DFT results

Experiment gives unstrained ZnV2O6 (C2/m) a smallest direct gap of 2.6 eV (powder, diffuse reflectance). We ran HSE on brannerite-type ZnV2O6 in C2/m (+3% biaxial strain in the (010) plane, other dimensions held) and found that its calculated Eg (direct) is 3.808 eV.
We ran HSE on orthorhombic GaAl₅As₆ in Pmm2 (0.5 GPa) and found that its calculated Eg (direct) is 2.096 eV.
When MgHgS2 in P3m1 (at 2 GPa) is calculated with HSE06@PBE, the calculated Eg (direct) is 1.806 eV.
When tetragonal Ba₂CdO₃ in I4/mmm (lattice fixed to that of Sr₂CdO₃) is calculated with HSE12, the calculated Eg (direct) is 4.296 eV and the harmonic average of the effective mass of holes over crystal directions is 0.841 m₀.
When KNaSrCaI6 in R3 (+2% uniaxial strain along [11-20], other dimensions held) is calculated with AM05, the calculated Eg (direct) is 4.311 eV.
We ran vdW-DF on monoclinic Cd₄MgSTe₄ in Cm and found that its calculated Eg (direct) is 0.689 eV.
We ran GW (G₀W₀@HSE06) on monoclinic Cs₂Hg₂Br₂I₃Cl in Pm (uniaxially strained by -1.6% along [001]) and found that its calculated Eg (direct) is 4.351 eV.
When monoclinic SrAg₂Te₂ in C2/c is calculated with GW (G₀W₀@r2SCAN), the calculated Eg (direct) is 2.037 eV.